Calculations on Sn-site In in zincblende SnGe (with 6.25% indium) with LDA yield an a of 6.054 angstrom, an average nearest-neighbor distance at the 4-coordinate dopant site of 2.594 angstrom and a relative variation of the volume per atom of -0.171 %. With WC, we obtain for neutral antisite Ti on the Pt sublattice in TiPtSi (F-43m) (supercell of 24 atoms) a maximum atom-resolved spin moment of 1.048 μB. With r2SCAN, we obtain for the (100) surface of D023 ZrAl3 (I4/mmm) (4.0 Å film) a DOS within ~0.2 eV of E_F of 0.593 states/eV per atom. Calculations on a (001) slab of FeSi-type RhGe (thickness t = 9.7 Å) with PBEsol yield an average nearest-neighbor distance ⟨d_NN⟩ of 2.476 angstrom, a z_max − z_min of the slab's atomic positions of 7.961 angstrom and a shortest interatomic distance of 2.449 angstrom. Calculations on a (010) slab of HfZr2TiO8 (Cmmm) (thickness t = 10.3 Å) with r2SCAN yield an average nearest-neighbor distance ⟨d_NN⟩ of 1.988 angstrom, a z_max − z_min of the slab's atomic positions of 9.302 angstrom and a shortest interatomic distance of 1.801 angstrom. With vdW-DF2, we obtain for a (101) slab of Ba3In2O6 (I4/mmm) (thickness t = 12.4 Å) (remark: doubtful: it includes the strain energy of another functional's geometry) an E_surf of 0.66 J m⁻². With PBE+D3, we obtain for a 2D sheet of MgH4ZnO4 (P2/m) (2L) a computed bandgap energy of 2.60 eV. With PBE, we obtain for HfZr4N5 (I4/m) a DOS within ~0.4 eV of E_F of 0.326 states/eV per atom. With PBE, we obtain for a (110) slab of FeCoNi2B2 (Fmm2) (thickness t = 3.6 Å) a WF of 4.50 eV. With LDA, we obtain for SnBiSbTe4 (R3m) a mean atomic volume of 31.8 Å3/atom. With PBEsol, we obtain for Ge2HfSi3N8 (Pm) (remark: doubtful) a directionally averaged hole effective mass (harmonic mean) of 1.381 m₀. With r2SCANh, we obtain for CuCrS2 (R3m) a computed largest gap near E_F of 0.995 eV, a computed gap between the highest occupied and lowest unoccupied levels of 0.995 eV and a maximum atom-resolved spin moment of 3.095 μB. Experiment gives CuCrS2 (R3m) an ordered moment of 2.37 μB (for Cr, by neutron diffraction). Experiment gives CuCrS2 (R3m) a band gap of 0.83 eV (nanostructure, UV-vis-NIR absorption).